First-principles data

According to DFT-LDA, wurtzite CdTe (space group P63mc) has a hole effective mass (harmonic mean over directions) of 0.167 m₀. Measurements on CdTe (F-43m) find a hole mass of 0.72 mₑ (of the heavy hole).

According to DFT-LDA, Co3 Cu2 Ni2 (space group R3m, No. 160) has a density of states within about 0.2 eV of the Fermi energy of 0.966 states/eV per atom, a spin polarisation near the Fermi level of -63.51 % and a largest local spin magnetic moment μ<sub>spin</sub> of 1.568 Bohr magnetons.